DFT results

PET-MAD-S 1.6 (machine-learned potential) gives lanthanum monogermanide (No. 11) an atomic volume of 26.7 Å³ per atom. In experiments on LaGe (Cmcm), the volume is 26.46 Å³/atom (diffraction).